Simulation summary

At the DFT-r2SCAN level, Zn17Zr17TaN36 [No. 8] shows a volume of 12 Å³/atom.
According to DFT-r2SCAN, BaSrCa5Bi2SiO6 [Cm] has a formation energy of -2.6 eV/atom.
According to DFT-r2SCAN, the (001) surface of CuZn7Ta16O48 [C2/m] has a surface energy of 1.4 J/m2.
According to DFT-r2SCAN, InGeSiAs [No. 9] has a magnetic moment of 0.0 μB/atom.
In the lab, LiReO4 (phase not stated) shows a density of 4.61 g/cm³. At the DFT-r2SCAN level, LiReO4 [P3121] shows a density of 4.20 g/cm³, an energy above competing phases of 14 meV/atom and a cohesive energy of 5.40 eV/atom.
According to r2SCAN+rVV10, Y5Bi2Te4 [No. 166] has a volume of 32 Å³/atom.
At the r2SCAN+U level, ordered Ba0.5Sr0.5Ni2V2O8 [No. 120] shows a density of 4.87 g/cm³ and an energy above competing phases of -1 meV/atom.
According to DFT-r2SCAN, the (0001) face of SrZr(BO3)2 [No. 148] (remark: may be polar) has a surface energy of 2.2 J/m2.
According to DFT-r2SCAN, LuYO3 [No. 194] has a shear modulus of 67 GPa and a Young's modulus of 176 GPa.
At the r2SCAN+U level, ZnNiSnO4 [Imma] shows a density of 6.39 g/cm³ and an energy above competing phases of 7 meV/atom.
At the DFT-r2SCAN level, Cu4GeSe4 [No. 160] shows a density of 5.92 g/cm³, an energy above competing phases of 88 meV/atom, a cohesive energy of 3.47 eV/atom and a states at Fermi level of 0.20 per eV per atom.
According to DFT-r2SCAN, CrNi23Sn8 [No. 38] has a calculated band gap of 0.0 eV.
Measurements on MgGeO3 (Pbca) find an optical gap of 5.68 eV (polycrystal, 295 K, diffuse reflectance). At the DFT-HSE06 level, clinoenstatite-type magnesium metagermanate shows a calculated least direct gap of 4.69 eV.
Measurements on ZnWO4 (P2/c) find a bulk modulus of 145 GPa (wolframite, powder, high-pressure x-ray diffraction). According to r2SCAN+rVV10, ZnWO4 [P2/c] has a bulk modulus of 169 GPa.
At the DFT-r2SCAN level, Pt3CuSn4 [No. 164] shows a calculated band gap of 0.0 eV.
At the DFT-r2SCAN level, the (100) face of Y3Ni8Ge8 [No. 139] (nonmagnetic calculation) shows a work function of 4.2 eV.